Calculated properties

| formula | space group | case | theory | remark | result | experimental value |
|---|---|---|---|---|---|---|
| ordered Sn0.25Ge0.75 | P-3m1, No. 164 | biaxially strained by +1.5% in the (0001) plane | GFN1-xTB (tight binding) | without LO-TO splitting | top zone-centre optical mode 234 cm-1 | - |
| Pb3Sn2Se5 | C2/m, No. 12 | - | r²SCAN | - | calculated density 7.271 g cm⁻³; mean nearest-neighbour (NN) spacing 3.025 Å; lattice parameter a 13.68 Å; b-axis lattice constant 6.117 Å; cell parameter along the c axis 9.674 Å; angle between the a and c axes of the conventional cell 135.0 degrees | - |
| Ru2NiAl3 | Cmmm | - | GGA-PBEsol | - | lattice parameter a 4.100 Å; b-axis lattice constant 12.34 Å; cell parameter along the c axis 3.019 Å; calculated density 7.435 g cm⁻³; mean nearest-neighbour (NN) spacing 2.520 Å; shortest bond length from Ru to its first coordination sphere 2.493 Å | - |
| OsCo | Pm-3m, No. 221 | with the lattice vectors of FeCo | PET-OMat-S (machine-learned potential) | - | C11 391.8 GPa; C12 494.0 GPa; C44 280.2 GPa | - |
| zinc-blende ZnS | - | uniaxial strain ε = -0.5% along [110] | GW (G₀W₀@PBE) | - | calculated E_gap 3.1 eV | unstrained ZnS (cubic, F-43m): band gap = 3.8 eV (single crystal) |
| CoNiSi4 | P4/mmm | - | r²SCAN | - | density of electronic states g(E) within roughly 0.2 eV on either side of the Fermi level 0.176 states/eV per atom | - |
| MoCu2Al | F-43m, No. 216 | with the lattice vectors of NiCu2Al | GGA-PBE | - | density of electronic states g(E) within roughly 0.2 eV on either side of the Fermi level 0.926 states/eV per atom; Fermi-surface average of v_F 2.437 10⁵ m/s; spin polarization near the Fermi level 8.99 %; polarization-averaged intraband plasma energy 3.820 eV; (ρλ)_avg over directions 8.909 10⁻¹⁶ Ω m² | - |
| LiAg7O4 | R-3m, No. 166 | - | mBJ | - | CBM effective mass 0.83 mₑ | - |
| umangite (Cu3Se2) | - | biaxially strained by +1% in the (001) plane | GGA-PBE | - | volume per atom 18 A^3/atom | unstrained Cu3Se2 (P-421m): volume = 17.56 Å³/atom (diffraction) |
| Ba2ZrTiO6 | Pmm2, No. 25 | at p = 6 GPa | GGA-PBEsol | - | volume per atom 13 A^3/atom | - |
| Zr2SnO3 | P-6m2, No. 187 | - | GGA-PBE | doubtful: it relaxed to a cell whose proportions differ from the given one's by over 8% | E_form -2.1 eV per atom | - |
| Na2TaNbO6 | R3 | +1.5% biaxial strain in the (0001) plane | r²SCAN | - | volume per atom 13 A^3/atom | - |